HSE06@PBE gives Ge4SSe2Te (Pm) ([100]–[010] shear strain: +1.12%) a calculated bandgap energy of 1.07 eV.

HSE06@PBE predicts that SnPtS4 (Imma) (+4.5% shear strain between [100] and [010]) has a calculated bandgap energy of 1.56 eV.

PBEsol predicts that HfSnO4 (P-4m2) has a calculated bandgap energy of 1.87 eV.

LAK gives BaSrHfTiO6 (P4/nmm) a calculated bandgap energy of 2.25 eV.

HSE06@PBE predicts that Pb2HfZrO6 (P4/mmm) (remark: doubtful: the step to a band edge, which was taken from another method's bands, may not hold here) has a calculated bandgap energy of 3.51 eV.

HSE06 gives Zr2HfSe6 (I4/mmm) (under 6 GPa) a calculated bandgap energy of 0.00 eV.

HSE03 gives magnesium germanium nitride (MgGeN2) (P3m1) a calculated bandgap energy of 1.23 eV. When MgGeN2 (Pna21) is measured, the band gap is 4.28 eV (film, optical transmittance).

HSE06@PBE predicts that ordered LiBr0.75Cl0.25 (Pm-3m) has a calculated bandgap energy of 6.32 eV.

HSEsol predicts that SrBiSbO6 (P312) has a calculated bandgap energy of 3.17 eV.

HSE06@PBE predicts that a sheet of Bi2Sb4Te9 has a calculated bandgap energy of 1.10 eV.

HSE06@PBE gives ZrO2 (P42/nmc) (+2.4% uniaxial strain along [001], other dimensions held) a calculated bandgap energy of 6.15 eV. When unstrained ZrO2 (tetragonal, P42/nmc) is measured, the band gap is 5.8 eV.

HSE06 predicts that zinc-blende GaAs (F-43m) (+3% uniaxial strain along [110]) has a calculated bandgap energy of 0.76 eV. Experimentally, unstrained GaAs (sphalerite, F-43m) has a band gap of 1.42 eV (298 K).

GW (G0W0 from PBEsol) predicts that WMoS4 (Pm) (+2.25% biaxial strain in the (001) plane) has a calculated bandgap energy of 1.06 eV. In experiments on unstrained WMoS4 (alloy, P63/mmc), the band gap is 1.4 eV (photoluminescence at ambient conditions).

GLLB-SC predicts that Cu2CdSnO4 (C2/m) (under biaxial strain of -3.6% in the (100) plane) has a calculated bandgap energy of 1.20 eV.

PBEsol predicts that 24R-silicon carbide has a calculated bandgap energy of 1.60 eV. Experimentally, it has a band gap of 2.73 eV (24R, indirect, exciton energy gap (exciton binding energy not added), low temperature, optical absorption and luminescence).

rev-vdW-DF2 gives WMo3Te8 (P-6m2) (+2.4% biaxial strain in the (0001) plane, other dimensions held) a calculated bandgap energy of 0.60 eV.

RPBE gives AgInSe2 (P4/nmm) (-1.5% biaxial strain in the (001) plane) a calculated bandgap energy of 0.00 eV. Experimentally, unstrained AgInSe2 (chalcopyrite, I-42d) has a band gap of 1.24 eV (300 K).

PBEsol gives LiPtF6 (R-3) (-0.75% biaxial strain in the (0001) plane) a calculated bandgap energy of 0.00 eV.

PBE0 predicts that SnTiN2Cl2 (Pmm2) has a calculated bandgap energy of 3.06 eV.

rSCAN gives Zr3CN2 (C2/m) a calculated bandgap energy of 0.00 eV.

PBEsol gives a free-standing 2D crystal of WMo2S4TeSe (biaxially strained in plane by -1.5%) a calculated bandgap energy of 1.60 eV.

HSE06@PBE gives InGaP2 (P3m1) (+1.5% biaxial strain in the (0001) plane) a calculated bandgap energy of 1.20 eV. In experiments on unstrained InGaP2 (alloy, F-43m), the band gap is 1.9 eV (295 K).

PBE+D3(BJ) gives ordered MoS1.5Se0.5 (Pmn2_1) a calculated bandgap energy of 0.77 eV. Measurements on MoS1.5Se0.5 (alloy, P63/mmc) find an optical gap of 1.79 eV (1 layer, photoluminescence).

GLLB-SC predicts that Sr6CN2Te (P4/mmm) (under 2 GPa) has a calculated bandgap energy of 1.25 eV.